DFT results

r2SCAN predicts that Na3AlAs2 [Ibam] has a magnetic moment per atom of 0.00 μB/atom.
r²SCAN+rVV10 predicts that Y$_{2}$NbC$_{2}$ (01-13) [P-3m1] has a surface formation energy of 1.32 J/m².
r2SCAN gives Ta$_{2}$OsIr$_{3}$Zn$_{2}$ [P4$_{2}$/nnm] a ΔH$_{f}$ of -0.52 eV/atom.
r2SCAN gives WO$_{3}$ (tungsten trioxide) [P31m] a magnetic moment per atom of 0.00 μB/atom.
Experiment gives OsO2 (P42/mnm) a formation enthalpy of -295.8 kJ/mol (298.15 K, solid-electrolyte emf with DSC heat capacity). r2SCAN gives OsO$_{2}$ (osmium dioxide) [Pbcn] a ΔH$_{f}$ of -1.01 eV/atom.
r2SCAN predicts that Y$_{2}$PaRu$_{2}$ [Immm] has a ΔH$_{f}$ of -0.56 eV/atom.
r²SCAN, from the Fermi surface gives Ti$_{2}$Ni$_{2}$Cd [P4/mbm] an average unscreened plasma frequency of 3.81 eV.
r2SCAN gives Na$_{2}$AgAl$_{4}$Si$_{2}$ [I4/mmm] a ΔH$_{f}$ of -0.10 eV/atom.
HSE06 gives ZrAuAl [F-43m] a theoretical min. direct gap of 0.86 eV.
the Bethe-Salpeter equation (on r²SCAN's bands) predicts that BaThO3 [R-3c] (gap: G0W0) has a lowest singlet exciton binding energy from the Bethe–Salpeter equation of 0.319 eV and an energy spacing from the lowest singlet exciton (S$_{1}$) to the first nondark one of 0.000 meV.
PBEsol gives Ni$_{3}$ZnAlGe$_{5}$ (101) [Immm] (spin-restricted) a surface formation energy of 1.08 J/m².
r²SCAN+rVV10 gives As2TeO8 [Cc] a bulk modulus of 117 GPa.
r2SCAN predicts that Mn3Si [I4/mmm] has a bulk modulus of 150 GPa.
OFR2 gives ErPtGa$_{5}$ [P4/mmm] (remark: 4f moments left out) a magnetic moment per atom of 0.00 μB/atom.
r2SCAN predicts that the (110) surface of TiRuIrAl [F-43m] has a surface formation energy of 2.84 J/m².
r2SCAN gives the (101) surface plane of CuB3SeS3 [Immm, no. 71] a surface formation energy of 0.13 J/m².
HSE06 predicts that ZrTiIr$_{2}$As$_{2}$ [P-4m2] has a theoretical band gap of 1.40 eV.
r2SCAN predicts that RbLiSi$_{2}$Te$_{3}$ [R3c] has an ε$_{inf}$ of 6.52, a min. optical phonon freq. (Γ point) of -6 cm⁻¹ and a highest phonon frequency at Γ with the non-analytical term correction of 339 cm⁻¹.
r2SCAN predicts that MgS$_{2}$ [Pnnm] has an elastic shear modulus of 36 GPa and a modulus of elasticity in tension of 91 GPa.
r²SCAN+U gives CuCo$_{2}$AuO$_{4}$ [R-3m] a theoretical band gap of 0.85 eV.
Meep, on r²SCAN gives TaIrAl [Cmcm] a dense L/S contrast of the mask of 96.5 % and a mask's best-focus shift between two pitches of 5.2 nm.
HSE06 predicts that CaCo$_{2}$O$_{4}$ [Cmcm] has a theoretical band gap of 2.71 eV.
r2SCAN predicts that NiGeTe [Pca21] has an elastic shear modulus of 57 GPa and a modulus of elasticity in tension of 142 GPa.
HSE06 with spin-orbit coupling where it matters, averaged at 300 K predicts that NaSbSe$_{2}$ [R-3m] has an average effective mass of holes with the HSE06 hybrid functional of 0.82 m_e.